Simulation summary

Within PBE, Lu2Ge2O5 (P-3m1) (at 3 GPa) (remark: doubtful) is found to have an average volume per atom of 13.9 Å³/atom. Mg<sub>4</sub>H<sub>2</sub>O<sub>5</sub> (P-3m1, no. 164) was studied in PBE+D3(BJ), where its average volume per atom equals 8.6 Å³/atom. GeBiSbSe<sub>4</sub> (I-4m2, no. 119) was studied in PBEsol, where its D<sub>calc</sub> equals 6.489 g/cm3, its mean nearest-neighbour distance equals 2.798 Å, its lattice constant a equals 5.712 Å, its unit-cell parameter c equals 11.28 Å and its average distance from the Se site to the atoms in its nearest-neighbour shell equals 2.847 Å. Within Stillinger-Weber (force field), HgZnSeTe (R3m, no. 160) is found to have a Voigt–Reuss–Hill shear modulus of 19.13 GPa, a modulus of elasticity (Hill average) of 51.47 GPa, an elastic stiffness constant C<sub>11</sub> of 77.24 GPa, an elastic stiffness constant C<sub>12</sub> of 41.55 GPa, an elastic stiffness constant C<sub>13</sub> of 42.50 GPa and an elastic stiffness constant C<sub>33</sub> of 94.39 GPa. Within BLYP, Li2TaNbO6 (R3) is found to have a calculated E<sub>g</sub> (direct) of 3.612 eV. When unstrained NaFe2O3 (P-3m1) is measured, the volume is 10.42 Å³/atom (diffraction). Within PBE, NaFe<sub>2</sub>O<sub>3</sub> (P-3m1, no. 164) (+1.5% uniaxial strain parallel to [1-100]) (remark: not the ground state) is found to have an average volume per atom of 10.8 Å³/atom. Within r²SCAN+rVV10, ordered In<sub>0.5</sub>Ga<sub>0.5</sub>Se (P6<sub>3</sub>mc, no. 186) (remark: doubtful: it includes the strain energy of another functional's geometry) is found to have a formation energy per atom of -0.63 eV/atom. Within optB88-vdW, VNb2TaC4 (R3m) (+1.5% uniaxial strain along [0001], other dimensions held) is found to have a density of electronic states g(E) within roughly 0.2 eV on either side of the Fermi level of 0.414 states/eV per atom. Within PBE+D3(BJ), ordered AlAs<sub>0.5</sub>P<sub>0.5</sub> (P-4m2, no. 115) (-1.5% uniaxial strain parallel to [110]) is found to have a calculated E<sub>g</sub> (direct) of 1.450 eV. ordered Hf<sub>0.5</sub>Ti<sub>0.5</sub>O (R-3m, no. 166) was studied in PBEsol, where its average volume per atom equals 10.5 Å³/atom. Within PBEsol, LaScHf<sub>2</sub>O<sub>7</sub> (C2, no. 5) (-0.8% uniaxial strain parallel to [010]) is found to have a lattice constant a of 6.917 Å, a b of 9.073 Å, a unit-cell parameter c of 5.447 Å, a D<sub>calc</sub> of 6.392 g/cm3, a mean nearest-neighbour distance of 2.006 Å and a minimum distance from O to its nearest neighbors of 1.951 Å. Within PET-OMat-S+D3(BJ) (machine-learned potential), SnO (Pmn2<sub>1</sub>, no. 31) (-1% uniaxial strain parallel to [001]) is found to have a lowest q = 0 optical phonon frequency ν<sub>opt</sub> (minus sign if imaginary) of 100.4 cm⁻¹.